Simulation summary

In experiments on SrNbO3 (Pnma), the volume is 13.07 Å³/atom (diffraction). GGA-PBEsol predicts that cubic perovskite SrNbO3 has a volume of 13.0 Å³ per atom.
r²SCAN predicts that V4CrCo3 [P4/mmm] has a net moment of 0.63 μB per atom.
HSE06+D3 predicts that In3GaTeSe3 [R3m] (-2.4% uniaxial strain along [11-20]) has a lattice constant c of 52.12 Å, a density of 5.376 g/cm³, a mean distance to the nearest neighbour of 2.639 Å, a shortest distance from Se to its first shell of neighbours of 2.525 Å, a longest distance from Se to its first shell of neighbours of 2.643 Å and a mean transverse strain of 0.933 %.
r²SCAN predicts that HgGeTe [Pmn21, no. 31] (keeping the HgGeSe lattice) (remark: doubtful: it relaxed to a cell whose proportions differ from the given one's by over 8%) has a density of states within about 0.2 eV of the Fermi level of 0.218 states/eV per atom.